DFT results

| Compound | Symmetry | Case | Method | Remark | Result | experiment |
|---|---|---|---|---|---|---|
| rhombohedral PoSe2 | #166 | uniaxial strain ε = +2% along [1-100] | r2SCAN+rVV10 | - | cell parameter along the c axis 37.05 Å; ρ 6.830 g/cm3; mean nearest-neighbour distance 2.889 Å; minimum first-shell distance around Se 2.888 Å; maximum first-shell Se–neighbour separation r_max 2.899 Å; avg. transverse strain εT -0.579 % | - |
| monteponite (cadmium oxide) | - | uniaxial strain ε = -4.5% along [001] | HSE06 | doubtful | theoretical energy gap 0.75 eV | unstrained CdO (rocksalt, Fm-3m): band gap 0.84 eV (300 K, indirect) |
| rhombohedral Fe6IrSi | #166 | - | PBEsol | without LO-TO splitting | top zone-centre optical mode 335 cm^-1 | - |
| rhombohedral AgCu2Bi4 | #166 | at 1.5 GPa | r2SCAN+SOC | - | mean density of states in a window of roughly ±0.2 eV centred on EF 0.437 states/eV per atom | - |
| Sc3Pd2Ag | P4/mmm | - | MACE-MPA-0 (machine-learned potential) | - | G_VRH 30.37 GPa; polycrystalline Young's modulus (Hill) 81.44 GPa; stiffness matrix element C11 114.9 GPa; stiffness matrix element C12 71.09 GPa; stiffness matrix element C13 69.98 GPa; stiffness matrix element C33 115.2 GPa | - |
| Ba2TiO4 | I4/mmm | - | PET-MAD-S 1.6 (machine-learned potential) | - | average volume per atom 15.3 Å^3/atom | Ba2TiO4 (P21/c): volume 17.61 Å³/atom (diffraction) |
| monoclinic C4H9PO4S | #7 | - | HSE06+D3 | - | average volume per atom 10.9 Å^3/atom | - |
| cubic perovskite KUO3 | - | - | TM | - | largest local magnetic moment (spin contribution) 1.058 Bohr magnetons | ordered moment 0.2 μB (for U, roughly, at a low temperature, by neutron diffraction, on a powder) |
| monoclinic Li2HfZr3N6 | #8 | at 4 GPa | PBEsol | - | average volume per atom 11.2 Å^3/atom | - |
| VCu3 | Pm-3m | - | HSE06 | - | mean density of states in a window of roughly ±0.2 eV centred on EF 0.224 states/eV per atom; spin polarization near the Fermi level -17.84 %; stiffness matrix element C11 143.6 GPa; stiffness matrix element C12 96.01 GPa; stiffness matrix element C44 63.02 GPa; largest local magnetic moment (spin contribution) 2.769 Bohr magnetons | - |
| monoclinic In6GaAsP2Sb4 | #8 | - | HSE06 | - | theoretical smallest direct gap 0.222 eV | - |
| tetragonal Co4IrRhSi2 | #115 | - | PBEsol | - | mean density of states in a window of roughly ±0.2 eV centred on EF 1.242 states/eV per atom; spin polarization near the Fermi level -69.04 %; largest local magnetic moment (spin contribution) 1.472 Bohr magnetons | - |